[SCAN] GeBi2Se2Te2 [Imm2] (remark: doubtful: it includes the strain energy of another functional's geometry): formation energy = -0.08 eV per atom
[rev-vdW-DF2] In7GaTeSe7 [P3m1]: formation energy = -0.45 eV per atom
[revPBE] B2 WMo [Pm-3m], started as P4/mmm: formation energy = -0.01 eV per atom
[revTPSS] HfTiSi4 [F222] (remark: doubtful: it includes the strain energy of another functional's geometry): formation energy = -0.66 eV per atom
[MACE-MPA-0 (machine-learned potential)] Al3TaO7 [C222_1]: formation energy = -2.74 eV per atom
[PBEsol] ordered TiS1.5Se0.5, isolated sheet: formation energy = -1.28 eV per atom
[LDA] RuCo3Si8 [Cmmm]: formation energy = -0.53 eV per atom
[r2SCAN] PNbO4 [Cmmm]: formation energy = -2.16 eV per atom
[LDA] CsCl-type IrGa [Pm-3m]: formation energy = -0.41 eV per atom [experimental value: formation enthalpy -86.6 kJ/mol (give or take 0.019, by direct synthesis calorimetry)]
[LAK] cubic CsPbCl3 [Pm-3m]: formation energy = -1.88 eV per atom
[r2SCAN] Pb2Ti2N3F3 [Pmmm]: formation energy = -1.63 eV per atom
[LAK] Mn2FeNi3 [Pmmm] (remark: doubtful: it includes the strain energy of another functional's geometry): formation energy = -0.13 eV per atom
[LDA] BeGeN2 [P-6m2] (remark: doubtful: it includes the strain energy of another functional's geometry): formation energy = 0.11 eV per atom
[r2SCAN+rVV10] ScPbAsI2 [P-6m2]: formation energy = -0.71 eV per atom
[PBEsol] InGaTe2 [P4/mmm]: formation energy = -0.24 eV per atom
[PBEsol] hexagonal PtSn: formation energy = -0.60 eV per atom [experimental value: formation enthalpy -117 kJ/mol, or -0.607 eV/atom (NiAs type, 298 K)]
[LAK] Pb6SSe2Te3 [C2/m] (remark: doubtful: it includes the strain energy of another functional's geometry): formation energy = -0.52 eV per atom
[rSCAN] InGa3O6 [Cm] (remark: doubtful: it includes the strain energy of another functional's geometry): formation energy = -1.91 eV per atom
[PBE] Pb2HfSnO6 [P4/mmm]: formation energy = -1.87 eV per atom
[PBE] FeMoPBi [P3m1] (remark: doubtful: it includes the strain energy of another functional's geometry): formation energy = 0.05 eV per atom
[rev-vdW-DF2] MoO2 [Fd-3m]: formation energy = -1.75 eV per atom [experimental value: MoO2 (P21/c): formation enthalpy -587.9 kJ/mol (298 K, Kubaschewski thermochemical tables)]
[PBE] Ga3ScO6 [R3]: formation energy = -2.22 eV per atom
[WC] CsLaSn2S6 [P4/mmm]: formation energy = -1.01 eV per atom
[SevenNet-l3i5 (machine-learned potential)] NiCoB2 [P2_1/m]: formation energy = -0.33 eV per atom
[PET-OMat-S (machine-learned potential)] WMoGeSi3 [Amm2]: formation energy = -0.29 eV per atom
[r2SCAN] LaMn2Ni3 [P6/mmm] (remark: doubtful: it includes the strain energy of another functional's geometry): formation energy = -0.24 eV per atom
[PET-MAD-S 1.6 (machine-learned potential)] Sr2SnGeF8 [P4mm] (remark: doubtful: it includes the strain energy of another functional's geometry): formation energy = -3.27 eV per atom
[SevenNet-l3i5 (machine-learned potential)] Zr3TiO6S2 [Pm]: formation energy = -2.68 eV per atom
[PBEsol] tetragonal SrSnO3 [I4/mcm] (remark: doubtful: it includes the strain energy of another functional's geometry): formation energy = -2.34 eV per atom
[MACE-MPA-0 (machine-learned potential)] ordered Sn0.5Si0.5O2 [Pnc2]: formation energy = -2.17 eV per atom
[MACE-MPA-0 (machine-learned potential)] GaAl2N3 [Cm], 39% unlike-species pairs, Cm ordering: formation energy = -1.15 eV per atom
[LDA] HfSn2GeO8 [Cmm2]: formation energy = -2.49 eV per atom